First-principles data

According to DFT-r2SCAN, Be12V in I4/mmm, no. 139 has a volume of 8.3 Å³ per atom.
At the a learned potential, quasi-harmonic to first order, on a structure that the potential relaxed and DFT didn't level, BeLaC5 in Amm2, no. 38 shows a thermal expansion along c at 300 K by a learned potential of -0.5 10⁻⁶/K.
According to DFT-r2SCAN, Hf10Mg5Li2N16 in R-3m, no. 166 (wavelength: 633, thickness: 10) has a contrast of the reflectance between polarisations at 633 nm of 48 points.
At the DFT-HSE06 level, rucklidgeite (Bi2PbTe4) in R-3m, no. 166 shows a theoretical band gap of 0.79 eV. In the lab, it shows a band gap of 0.23 eV (an indirect gap, at 17 K, by angle-resolved photoemission, on a single crystal).